{"formula": "tetragonal PbTiO3", "xc": "DFT (PBE)", "volume [Å³/atom]": 14.1, "observed": "volume = 12.68 Å³/atom (298 K, diffraction)"}
{"formula": "Hf3TaSi8", "sg": "C222", "xc": "DFT (r2SCAN)", "volume [Å³/atom]": 15.5}
{"formula": "cubic perovskite BaGeO3", "sg": "Pm-3m", "case": "started as Pm-3m", "xc": "WC", "volume [Å³/atom]": 12.3}
{"formula": "AlBN2", "sg": "Cm", "xc": "DFT (r2SCAN)", "volume [Å³/atom]": 8.7}
{"formula": "ordered Si0.5Ge0.25Sn0.25", "sg": "R3m", "xc": "WC", "volume [Å³/atom]": 24.0}
{"formula": "TiTaAl4", "sg": "Amm2", "xc": "PET-MAD-S 1.6 (machine-learned potential)", "volume [Å³/atom]": 15.7}
{"formula": "cubic SrMoO3", "xc": "PBEsol+U", "volume [Å³/atom]": 12.5}
{"formula": "Zn8S5Se3", "sg": "P3m1", "xc": "DFT (PBEsol)", "volume [Å³/atom]": 20.4}